DFT results

formula  space group  system  lab value  theory  remark  result
cubic NaLiMn$_{4}$S$_{8}$  F$\bar{4}$3m, No. 216  under 10 GPa  -  DFT-PBEsol  -  density of states within about 0.4 eV of the Fermi energy 0.432 states/eV per atom; spin polarization around the Fermi energy -88.26 %; largest atomic spin magnetic moment 2.406 μ_B
rhombohedral WSSe  R3m, No. 160  -  WSSe (alloy, P63/mmc): optical gap 1.77 eV (1 layer, micro-photoluminescence peak)  HSE06@PBE  -  theoretical min. direct gap 2.371 eV
rhombohedral Sc$_{2}$BaSnO$_{6}$  R3, No. 146  -  -  DFT (LDA)  doubtful: it includes the strain energy of another functional's geometry  formation energy per atom -3.22 eV atom⁻¹
Ta2VO6  P42/mnm  -  a = 4.758, c = 9.159 Å (trirutile)  DFT-PBE  -  unit-cell edge length a 4.815 Å; cell parameter along the c axis 9.111 Å; calculated density 7.999 g/cc; average distance from each atom to its closest neighbor 2.011 Å
hexagonal RbNaBeF$_{4}$  P6$_{3}$, No. 173  -  -  SevenNet-0 (machine-learned potential)  -  elastic stiffness constant C$_{44}$ 12.26 GPa; ν (Hill average) 0.312; longitudinal sound speed in the polycrystalline material 3.696 km s⁻¹; speed of sound (shear waves, polycrystal) 1.931 km s⁻¹; Debye temperature derived from elastic moduli 249.5 K
tetragonal WVN$_{2}$  P4/mmm, No. 123  -  -  HSEsol  doubtful  largest atomic spin magnetic moment 1.716 μ_B
cubic ZrIr$_{2}$  Fd$\bar{3}$m, No. 227  -  -  DFT (LDA)  -  density of states within about 0.2 eV of the Fermi energy 0.966 states/eV per atom
YTaO4  Cmmm  -  YTaO4 (C2/c): optical gap 5.0 eV (single crystal, absorption edge from Tauc plots of polarized transmittance)  DFT-PBEsol  -  theoretical min. direct gap 2.700 eV
matlockite-type BaFCl  P4/nmm  +2.4% biaxial strain in the (001) plane  unstrained BaFCl (P4/nmm): volume 23.56 Å³/atom (diffraction)  PBE+D3(BJ)  -  mean atomic volume 24.0 Å3/atom
tetragonal HfMoN$_{2}$  P4/mmm, No. 123  -  -  DFT-PBEsol  -  lowest optical-branch frequency at the BZ center (negative for an imaginary mode) -116.7 cm^-1
tetragonal CuSnO$_{2}$  P4/nmm, No. 129  -  -  PBE+D3(BJ)  -  density of states within about 0.2 eV of the Fermi energy 0.375 states/eV per atom
orthorhombic B$_{4}$NPAs$_{2}$  Pmm2, No. 25  under 4.5 GPa  -  DFT (LDA)  -  mean atomic volume 12.8 Å3/atom
rhombohedral Zn$_{3}$CdSnSiO$_{8}$  R3m, No. 160  -  -  r2SCAN+D3(BJ)-ATM  -  formation energy per atom -1.82 eV atom⁻¹
monoclinic ordered Ga$_{0.5}$Al$_{0.5}$Sb  Cm, No. 8  -  -  HSE06@PBE  -  theoretical band-gap energy 0.93 eV
hexagonal LuFeO$_{3}$  P6$_{3}$cm, No. 185  -  LuFeO3 (orthoferrite, Pnma): saturation moment per atom 0.0108 μB (in a saturating field, weak ferromagnetic moment of canted antiferromagnet)  RPBE  -  magnetic moment per atom 0.89 μB/atom
tetragonal Pb$_{2}$FeN$_{2}$  I4/mmm, No. 139  -  -  DFT-PBEsol  -  magnetic moment per atom 0.64 μB/atom
monoclinic ordered Al$_{0.75}$In$_{0.25}$N  C2/m, No. 12  -  -  DFT-PBE  -  average distance from the Al site to its 6 nearest neighbors 2.096 Å
tetragonal Sc$_{3}$GaAlN$_{5}$  I4mm, No. 107  -  -  DFT-PBEsol  -  lowest optical-branch frequency at the BZ center (negative for an imaginary mode) 89.43 cm^-1
rock-salt TaC  Fm-3m  -  -  AM05  -  density of states within about 0.2 eV of the Fermi energy 0.315 states/eV per atom; Fermi-surface average of v$_{F}$ 9.597 10⁵ m/s
trigonal Sc$_{2}$Ge$_{2}$Te$_{5}$  P$\bar{3}$m1, No. 164  (0001) plane strained biaxially by -1%  -  B3LYP  -  theoretical band-gap energy 1.53 eV
hexagonal Sr$_{2}$Ge (distrontium germanide)  P6$_{3}$/mmc, No. 194  -  -  SevenNet-0 (machine-learned potential)  -  elastic stiffness constant C$_{44}$ 14.20 GPa
LuNbS6  -  two-dimensional crystal  -  DFT-PBEsol  -  theoretical band-gap energy 0.00 eV
InGa5P3As3  Pm  -3% uniaxial strain along [100]  -  MACE-MPA-0 (machine-learned potential)  -  strain energy E$_{s}$ 6.482 meV per atom; tension-positive uniaxial stress -2.954 GPa
monoclinic Sc$_{2}$GeSnO$_{7}$  Cm, No. 8  -  -  rigid-ion Morse (force field)  doubtful: it relaxed to a cell whose proportions differ from the given one's by over 8%  mean atomic volume 13.9 Å3/atom
Tl3AsSe3  R3m  -  band gap 1.3 eV  DFT-PBE  -  theoretical min. direct gap 0.851 eV
tetragonal PtNi$_{3}$Al$_{4}$  P4/mmm, No. 123  -  -  rVV10  -  formation energy per atom -0.71 eV atom⁻¹
orthorhombic TaVN$_{2}$  Imm2, No. 44  uniaxially strained by -4.5% along [010], zero transverse strain  -  DFT-PBE  doubtful  density of states within about 0.2 eV of the Fermi energy 0.129 states/eV per atom
trigonal ordered Cd$_{0.5}$Zn$_{0.5}$S  P3m1, No. 156  (0001) plane strained biaxially by +4.5%  -  HSE06@PBE  -  theoretical band-gap energy 2.12 eV
tetragonal ThRu$_{2}$Ge$_{2}$  I4/mmm, No. 139  -  -  DFT (r2SCAN)  -  bulk modulus K 163 GPa
A15 Nb$_{3}$Si  Pm$\bar{3}$n, No. 223  under 4 GPa  -  rSCAN  -  density of states within about 0.2 eV of the Fermi energy 1.245 states/eV per atom
tetragonal LaYAl$_{2}$O$_{6}$  I$\bar{4}$2m, No. 121  -1.5% biaxial (001) strain at constant perpendicular cell length  -  DFT (r2SCAN)  doubtful  harmonic mean of the directional hole effective masses 1.113 m_0
trigonal CdSiCS  P3m1, No. 156  uniaxially strained by -1.5% along [0001], zero transverse strain  -  DFT-PBE  -  electron effective mass m* 0.32 m_0